## Al2ScBiO6 in I-42m, No. 121, P = 2 GPa
PBEsol results
average volume per atom: 10.0 Å3/atom

## VNbN2 in Pmm2, No. 25
r²SCAN results
average volume per atom: 9.7 Å3/atom

## ZnCdO2 in R3m, No. 160
PBEsol results
average volume per atom: 13.8 Å3/atom

## Pb4GeSn3 in Cm, No. 8
r²SCAN+rVV10 results
average volume per atom: 36.3 Å3/atom

## PbMg2 in Fm-3m, No. 225, uniaxially strained by -1.5% along [001]
PET-OMat-S (machine-learned potential) results
average volume per atom: 27.3 Å3/atom
experiment: unstrained PbMg2 (Fm-3m): volume = 26.62 Å³/atom (diffraction)

## BiScO3 in R3c, No. 161
PBEsol results
average volume per atom: 13.5 Å3/atom
experiment: BiScO3 (C2): volume = 13.73 Å³/atom (diffraction)

## CuPt2Al in P3m1, at 10 GPa
MACE-MPA-0 (machine-learned potential) results
average volume per atom: 13.8 Å3/atom

## NiFe in P-6m2
EAM (force field) results
average volume per atom: 11.3 Å3/atom
experiment: NiFe (P4/mmm): volume = 11.49 Å³/atom (diffraction)

## Mn5Nb5Si6 in P31m, No. 157, P = 4 GPa
PET-OMat-S (machine-learned potential) results
average volume per atom: 14.1 Å3/atom

## GeScSbTe4 in I-4m2, No. 119
PBE results
average volume per atom: 31.2 Å3/atom

## GaW3N in Pm-3m, No. 221, uniaxially strained by -2.4% along [001]
PBEsol results
average volume per atom: 13.4 Å3/atom

## α-Sn
r²SCAN results
average volume per atom: 35.2 Å3/atom
experiment: volume = 34.19 Å³/atom (diffraction)

## Si in Ia-3
PW91 results
average volume per atom: 18.5 Å3/atom
experiment: volume = 18.26 Å³/atom (diffraction)

## WMoO6 in Amm2, +1.5% uniaxial strain along [010]
LDA results
average volume per atom: 13.7 Å3/atom

## Cd2SO in P4/mmm, No. 123, +1% (110) biaxial strain
r²SCAN results
average volume per atom: 17.0 Å3/atom

## zinc-blende BP in F-43m, No. 216
PBE results
average volume per atom: 11.8 Å3/atom
experiment: volume = 11.68 Å³/atom (diffraction)